First-principles data

LaEr2S3F3 (P4/nmm)
functional: HSE06
remark: 4f levels left out
calculated minimum direct band gap: 1.80 eV

enargite-type Cu3PS4
functional: r2SCAN
E_form: -0.37 eV atom⁻¹

Ir3Hf (L12) at Hf richness 0.15
functional: our DFT code (PBE, five facets)
surface energy (mean): 2.59 J/m²
spread in electron work function (EWF): 409 meV
average surface stress f: 2.25 N/m

YReB2 (Pnma), (101) surface plane
functional: r2SCAN+rVV10
E_surf: 2.55 J/m²

cubic perovskite BaMoO3 (Pm-3m)
functional: r2SCAN
mean atomic volume: 13.3 Å^3/atom

ThCuAsP (P4/nmm)
functional: r2SCAN
net spin moment: 0.00 Bohr magnetons per atom

BaZn2Cl6 (P-31m)
functional: r2SCAN+U, scaled to measurement
r²SCAN+U emission energy Eem of Mn²⁺: 1.90 eV

Si: silicon with 3 B and 1 Ga added, and 3 Si removed, in charge state −1, structure 927dc1
functional: our DFT code (PBEsol)
total energy change from the initial state: 0.01 eV

TlCo2S2 (I4/mmm), no spin
functional: r2SCAN
ρ: 7.25 g/cm^3
cohesive energy per atom: 3.77 eV atom⁻¹
density of states at the Fermi energy: 1.623 per eV per atom

CaMgPd (Pnma)
functional: r2SCAN
E_form: -0.60 eV atom⁻¹

TiN: the TiN(001) surface with 1 Cl, 1 O and 1 H added, and 1 Ti removed, structure fdc45f
functional: r2SCAN
total energy change from the initial state: 0.10 eV

ordered Cs0.5Li0.5H (Cmce)
functional: r2SCAN
net spin moment: 0.00 Bohr magnetons per atom

CrB-type YSi (Cmcm)
functional: PBEsol
net spin moment: 0.00 Bohr magnetons per atom

ZrO2: monoclinic ZrO2 with 1 Nb added, and 1 O and 1 Zr removed, in charge state +1, structure c73f0b
functional: our DFT code (PBEsol)
total energy change from the initial state: -0.25 eV

Ba(BrO3)Br (Cmc21)
functional: r2SCAN
net spin moment: 0.00 Bohr magnetons per atom

PbFCl-type YOCl
functional: r2SCAN+rVV10
ρ: 4.66 g/cm^3
cohesive energy per atom: 6.34 eV atom⁻¹

Y2Os (I4/mcm), (211) surface plane
functional: PBE
E_surf: 1.10 J/m²

Li2AuSn (F-43m)
functional: r2SCAN
ρ: 8.05 g/cm^3
ΔE vs. competing phases: -64 meV per atom
cohesive energy per atom: 3.01 eV atom⁻¹
density of states at the Fermi energy: 0.24 per eV per atom

CdSb2O4 (C2/m)
functional: r2SCAN
ρ: 6.00 g/cm^3
ΔE vs. competing phases: 3 meV per atom
cohesive energy per atom: 3.88 eV atom⁻¹

RbNaBa2F6 (P21/c)
functional: r2SCAN
mean atomic volume: 19.3 Å^3/atom

TlScSe2 (P-3m1), (0001) surface
functional: r2SCAN+rVV10
E_surf: 0.30 J/m²

LuZrF7 (P-421m)
functional: the learned potential PET-MAD, at its own relaxed structure and not DFT's
MLFF-relaxed volume: 15.05 Å^3/atom
ML-potential formation energy at its own relaxed geometry: -4.166 eV atom⁻¹
ML-predicted energy above hull at the ML-relaxed geometry: 49 meV per atom

Ba4Al5 (P-3m1)
functional: r2SCAN
E_form: -0.26 eV atom⁻¹

CuPN2 (I-42d)
functional: HSE06
calculated minimum direct band gap: 3.66 eV

MgTl (R-3m), no spin
functional: r2SCAN
mean atomic volume: 25.3 Å^3/atom
lab value: MgTl (Pm-3m): volume 23.88 Å³/atom (diffraction)

K4NaAlS4 (I222)
functional: r2SCAN
mean atomic volume: 28.0 Å^3/atom

rhombohedral BN
functional: r2SCAN+D4
E_form: -1.40 eV atom⁻¹
lab value: formation enthalpy -247.6 kJ/mol (r-BN (rhombohedral), 298 K, derived from measured w-BN to r-BN transformation enthalpy, transformation enthalpy calorimetry)

WSe2 grown in a hydrogen ambient (10^−1 bar, 1075 °C, anion share 0.65) with Nb at a doping level of 10^20.52 cm⁻³ and given a post-growth anneal at 1050 °C
functional: VASP (PBEsol with hybrid band edges)
log10 hole carrier concentration (cm-3): 20.52
acceptor ionization energy: 0.139 eV
log10 dopant solubility [cm^-3]: 20.87
chemical potential excess over saturation: -0.209 eV

cubic Laves phase SrPd2
functional: r2SCAN
mean atomic volume: 20.2 Å^3/atom
lab value: volume 19.77 Å³/atom (diffraction)

CaMg2PdSi (I4/mmm)
functional: r2SCAN
E_form: -0.52 eV atom⁻¹

ZrRe (B2) at Re richness 0.7
functional: VASP (PBEsol)
A_{100}/A_total: 98.7 %
averaged work function: 3.56 eV
average surface stress f: 1.32 N/m

GaAlS3 (C2/m)
functional: r2SCAN+D4
calculated E_gap: 2.08 eV